First-principles data

1. NiFe2 (I4/mmm): PET-OMat-S (machine-learned potential) shear modulus (Hill average) 48.32 GPa, Young's modulus (Hill average) 131.9 GPa, Poisson's ratio (Hill average) 0.364, longitudinal speed of sound in a polycrystal 5.228 km/s, transverse speed of sound in a polycrystal 2.414 km/s, elastic Debye temperature 360.0 K [experiment: NiFe2 (alloy, Fm-3m): Debye temperature 372.7 K (from elastic constants, from ultrasonic elastic constants at 298 K)]
2. Cs4Cl3Br (Pmmm, no. 47): MACE-MPA-0 (machine-learned potential) shear modulus (Hill average) 6.74 GPa, Young's modulus (Hill average) 17.55 GPa, Poisson's ratio (Hill average) 0.302, longitudinal speed of sound in a polycrystal 2.473 km/s, transverse speed of sound in a polycrystal 1.317 km/s, elastic Debye temperature 129.9 K
3. Sn6BiAs3 (R-3m, no. 166): PET-OMat-S (machine-learned potential) shear modulus (Hill average) 4.27 GPa, Young's modulus (Hill average) 12.29 GPa, elastic constant C11 46.71 GPa, elastic constant C12 37.47 GPa, elastic constant C13 28.33 GPa, elastic constant C33 34.32 GPa
4. Rb4PtNiH4 (P4/mmm): MACE-MPA-0 (machine-learned potential) shear modulus (Hill average) 6.20 GPa, Young's modulus (Hill average) 16.21 GPa, elastic constant C11 26.44 GPa, elastic constant C12 13.00 GPa, elastic constant C13 6.41 GPa, elastic constant C33 22.92 GPa
5. Ge: PET-MAD-S 1.6 (machine-learned potential) shear modulus (Hill average) 35.91 GPa, Young's modulus (Hill average) 89.76 GPa, elastic constant C11 95.20 GPa, elastic constant C12 42.15 GPa, elastic constant C44 43.98 GPa, Poisson's ratio (Hill average) 0.250 [experiment: shear modulus 54.5 GPa (isotropic aggregate from single-crystal elastic data), Young's modulus 132 GPa, C11 129.8 GPa (single crystal, 298 K), C12 48 GPa (single crystal, 300 K), C44 67.7 GPa (diamond, single crystal, 300 K), Poisson's ratio 0.28]
6. IrSn2 (Fm-3m, no. 225): PET-OMAD-S (machine-learned potential) shear modulus (Hill average) 34.76 GPa, Young's modulus (Hill average) 95.08 GPa, elastic constant C11 173.7 GPa, elastic constant C12 92.58 GPa, elastic constant C44 31.35 GPa
7. cubic PbZrO3 (Pm-3m, no. 221): MACE-MPA-0 (machine-learned potential) shear modulus (Hill average) 73.65 GPa, Young's modulus (Hill average) 191.6 GPa, elastic constant C11 296.3 GPa, elastic constant C12 92.47 GPa, elastic constant C44 59.13 GPa, Poisson's ratio (Hill average) 0.301 [experiment: C11 180.3 GPa (cubic perovskite, single crystal, paraelectric phase, softened close to the antiferroelectric transition temperature, Brillouin light scattering), C44 62.6 GPa (cubic perovskite, single crystal, paraelectric phase, close to the antiferroelectric transition temperature, Brillouin light scattering)]
8. Ta2NbP3 (Pmc2_1, no. 26): MACE-MPA-0 (machine-learned potential) shear modulus (Hill average) 49.79 GPa, Young's modulus (Hill average) 134.1 GPa, Poisson's ratio (Hill average) 0.347, longitudinal speed of sound in a polycrystal 4.731 km/s, transverse speed of sound in a polycrystal 2.292 km/s, elastic Debye temperature 304.4 K
9. Ca2TiSiO6 (P4/mmm, no. 123): SevenNet-l3i5+D3(BJ) (machine-learned potential) shear modulus (Hill average) 119.3 GPa, Young's modulus (Hill average) 301.5 GPa, elastic constant C11 388.1 GPa, elastic constant C12 101.4 GPa, elastic constant C13 152.6 GPa, elastic constant C33 322.1 GPa [experiment: Ca2TiSiO6 (Fm-3m): shear modulus 109 GPa (ultrasonic interferometry)]
10. SrCaS2 (P4/mmm, no. 123): PET-OMat-S (machine-learned potential) shear modulus (Hill average) 35.13 GPa, Young's modulus (Hill average) 85.43 GPa, elastic constant C11 94.56 GPa, elastic constant C12 36.74 GPa, elastic constant C13 18.95 GPa, elastic constant C33 112.9 GPa
11. Al2PAs (P-4m2): PBEsol shear modulus (Hill average) 42.51 GPa, Young's modulus (Hill average) 108.2 GPa, elastic constant C11 144.8 GPa, elastic constant C12 33.53 GPa, elastic constant C13 60.15 GPa
12. AlN: r2SCAN shear modulus (Hill average) 132.9 GPa, Young's modulus (Hill average) 329.3 GPa, elastic constant C11 408.5 GPa, elastic constant C12 138.3 GPa, elastic constant C13 105.0 GPa [experiment: shear modulus 130 GPa, Young's modulus 345 GPa (298 K), C11 411 GPa (wurtzite, single crystal, Brillouin scattering), C12 140 GPa, C13 98.9 GPa (single crystal, 300 K)]
13. RhCoAu2 (C2/m, no. 12): SevenNet-l3i5 (machine-learned potential) shear modulus (Hill average) 39.62 GPa, Young's modulus (Hill average) 110.8 GPa, Poisson's ratio (Hill average) 0.399, longitudinal speed of sound in a polycrystal 3.988 km/s, transverse speed of sound in a polycrystal 1.635 km/s, elastic Debye temperature 220.7 K
14. ScCdInO4 (R3m, no. 160): SevenNet-0 (machine-learned potential) shear modulus (Hill average) 34.02 GPa, Young's modulus (Hill average) 94.13 GPa, elastic constant C11 196.4 GPa, elastic constant C12 129.3 GPa, elastic constant C13 90.27 GPa, elastic constant C33 202.8 GPa
15. HfSnGe2O8 (Cmm2, no. 35): SevenNet-l3i5 (machine-learned potential) shear modulus (Hill average) 103.2 GPa, Young's modulus (Hill average) 263.1 GPa, Poisson's ratio (Hill average) 0.275, longitudinal speed of sound in a polycrystal 6.871 km/s, transverse speed of sound in a polycrystal 3.826 km/s, elastic Debye temperature 566.9 K
16. D03 Cu3Al (Fm-3m): EAM (force field) shear modulus (Hill average) 24.50 GPa, Young's modulus (Hill average) 68.75 GPa, elastic constant C11 122.3 GPa, elastic constant C12 116.8 GPa, elastic constant C44 68.95 GPa, Poisson's ratio (Hill average) 0.403 [experiment: Cu3Al (bcc, Im-3m): Young's modulus 81.4 GPa (polycrystal, 873 K)]